First-principles data

Experiment gives Cd2ZnSe3 (alloy, P63mc) a thermal conductivity of 2.449 W/(m K) (295 K, photopyroelectric diffusivity and effusivity). We ran Boltzmann equation in r²SCAN on Cd2ZnSe3 (Imm2) and found that its off-diagonal fraction κ_OD/κ_L at 300 K (BTE, r2SCAN) is 1.68 %, its ratio of largest to smallest principal lattice thermal conductivity at 300 K from the phonon Boltzmann equation at the r²SCAN level is 1.12, its 300 K lattice thermal conductivity (LTC) in the lowest-κ direction from r2SCAN Boltzmann transport calculations is 5.37 W/(m·K), its average frequency-normalised phonon linewidth at 300 K (Boltzmann transport, r2SCAN) is 2.25 %, its average lattice thermal conductivity at 300 K from the Boltzmann transport equation with r2SCAN is 5.68 W/(m·K) and its average lattice thermal conductivity at 300 K for a grain size of 20 nm (r2SCAN) is 1.45 W/(m·K).
When the Sc2La2O(0001) surface (P-3m1, No. 164) is calculated with r2SCAN meta-GGA, the work function is 2.88 eV.
When HgGaSbTe (R3m) is calculated with r²SCAN+rVV10, the volume per atom is 31.4 Å³/atom.
We ran AMSET (on r²SCAN's bands) on alpha-Bi4P6Se18 (wavelength: 630, thickness: 600, diameter: 10, bias: 0.5, gap: HSE06, bands: semilocal, electron mobility: 10) (remark: with an input set by hand) and found that its μ_p in the photodiode is 3.3 cm²/Vs.
When IrCa3O6 (P2_1/c, No. 14) is calculated with r2SCAN meta-GGA, the volume per atom is 12.8 Å³/atom.
When AlCuSeS (Cc, No. 9) (temperature: 600, bands: hse06, carriers: holes, doping: 19) is calculated with phonons at Γ and the response to a field (r²SCAN), the static dielectric constant ε_s (AMSET input) is 8.4 and the effective polar phonon energy is 46 meV.
When GaGdCl (P-3m1, No. 164) is calculated with Boltzmann equation in r²SCAN+rVV10, the off-diagonal fraction κ_OD/κ_L at 300 K (BTE, r2SCAN) is 1.11 % and the average frequency-normalised phonon linewidth at 300 K (Boltzmann transport, r2SCAN) is 0.94 %.
We ran HSE06 hybrid DFT on CuErO2 (R-3m, No. 166) and found that its formation energy per atom is -2.56 eV atom⁻¹.